{"compound": "YInGa4N6", "space_group": "Cm", "system": "C substituting for N (site 3 of 4), 5.56% C", "method": "DFT (PBEsol)", "remark": "doubtful", "computed widest gap in the density of states around EF [eV]": 1.045}
{"compound": "aluminum sulfide", "space_group": "Cmc21, no. 36", "method": "PET-OMat-S+D3(BJ) (machine-learned potential)", "Voigt–Reuss–Hill shear modulus [GPa]": 28.04, "Hill-averaged Young's modulus [GPa]": 70.02, "Voigt-Reuss-Hill Poisson ratio ν_VRH": 0.249}
{"compound": "AgAl2CuSe4", "space_group": "I-42m, no. 121", "method": "r2SCAN+D3(BJ)", "remark": "doubtful: it includes the strain energy of another functional's geometry", "heat of formation [eV per atom]": -0.69}
{"compound": "Al2NiPt2Ti", "space_group": "Pm, no. 6", "method": "HSE06 hybrid DFT", "computed energy gap [eV]": 0.00}
{"compound": "Y4CuSeS2", "space_group": "P2/m", "system": "P substituting for Se, 1 in 4", "method": "HISS", "density of states within about 0.4 eV of the Fermi energy [states/eV per atom]": 0.421}
{"compound": "CSi4Sn", "space_group": "Imm2, no. 44", "system": "neutral vacant tin site (Va_Sn), 30-atom cell", "method": "r2SCAN meta-GGA", "density of states within about 0.4 eV of the Fermi energy [states/eV per atom]": 0.183}
{"compound": "Co3GaSc2", "space_group": "P63/mmc, no. 194", "system": "(10-10) slab, 12.9 Å film", "method": "r2SCAN meta-GGA", "⟨dNN⟩ [Å]": 2.520, "film thickness t from the outermost nuclear positions [Å]": 11.48, "minimum nearest-neighbour distance [Å]": 2.231}
{"compound": "Ag2GeS3", "space_group": "Imm2", "system": "(100) surface, 7.6 Å film", "method": "HSE06 hybrid DFT", "computed direct band gap [eV]": 2.410, "observed": "bulk Ag2GeS3 (Cmc21): smallest direct gap = 2.13 eV (powder, UV-vis diffuse reflectance)"}
{"compound": "NiPt7", "space_group": "Fm-3m, no. 225", "method": "PBEsol+DMFT", "maximum dynamically screened moment of a d shell in the paramagnetic state [Bohr magnetons]": 0.800, "maximum instantaneous local moment of a d shell [Bohr magnetons]": 1.050}
{"compound": "L21 AlCu2Ti", "system": "(110) slab, 6.3 Å film", "method": "HSE06 hybrid DFT", "remark": "doubtful: it includes the strain energy of another functional's geometry", "surface formation energy [J m⁻²]": 1.96}
{"compound": "Ag7Ga2Zn2", "space_group": "Imm2, no. 44", "system": "(010) slab, 17.6 Å film", "method": "HSE06 hybrid DFT", "computed energy gap [eV]": 0.00}
{"compound": "GaO3Sc", "space_group": "C2/c, no. 15", "system": "(001) slab, 10.6 Å film", "method": "HISS", "computed energy gap [eV]": 5.53}
{"compound": "MoS8TaTi2", "space_group": "Imm2, no. 44", "method": "rev-vdW-DF2", "lattice constant a [Å]": 3.286, "cell parameter along the b axis [Å]": 24.14, "cell parameter along the c axis [Å]": 5.694, "density [g/cm3]": 4.626, "⟨dNN⟩ [Å]": 2.420, "mean interatomic distance between titanium and its 6 nearest neighbouring atoms [Å]": 2.428}
{"compound": "Rb2RhCo2S4", "space_group": "Fmmm", "system": "(110) surface, 7.4 Å film", "method": "DFT (PBEsol)", "surface formation energy [J m⁻²]": 0.90}
{"compound": "Ni3Al2AgCu9", "space_group": "Cm", "method": "PET-OMat-S (machine-learned potential)", "Voigt–Reuss–Hill shear modulus [GPa]": 46.42, "Hill-averaged Young's modulus [GPa]": 125.4, "Γ-point frequency of the computational cell's topmost phonon branch [cm-1]": 391.3, "alloy formation enthalpy from the R3m parent compounds NiAgCu3 and NiAlCu3 [meV atom⁻¹]": -16.67, "Voigt-Reuss-Hill Poisson ratio ν_VRH": 0.350, "speed of sound (longitudinal, polycrystalline) [km s⁻¹]": 4.972}
{"compound": "Si8Ta2TiV", "space_group": "C2, no. 5", "system": "neutral vacant silicon site (Va_Si) (next to 4 Si, 2 Ta, 1 Ti and 1 V), 36-atom cell", "method": "r2SCAN+SOC", "density of states within about 0.4 eV of the Fermi energy [states/eV per atom]": 0.402}